First-principles data

crystal, space group, theory, volume [Å³/atom], measured
K2BaCe2As4, R-3m, r2SCAN+rVV10, 31, -
LuNiSi3, Cmmm, r2SCAN meta-GGA, 16, -
TlSn2F5, P2_1/m, optB86b-vdW, 19, -
CaLuPt, I4/mmm, r2SCAN meta-GGA, 26, -
Cs3InI4, R3m, r2SCAN+rVV10, 45, -
LaSeBr, R-3m, r2SCAN+rVV10, 31, -
dolomite-type BaTi(BO3)2, -, r2SCAN+rVV10, 12, volume = 11.92 Å³/atom (diffraction)
hexagonal Sm2O3, P-3m1, r2SCAN meta-GGA, 15, Sm2O3 (C2/m): volume = 14.97 Å³/atom (diffraction)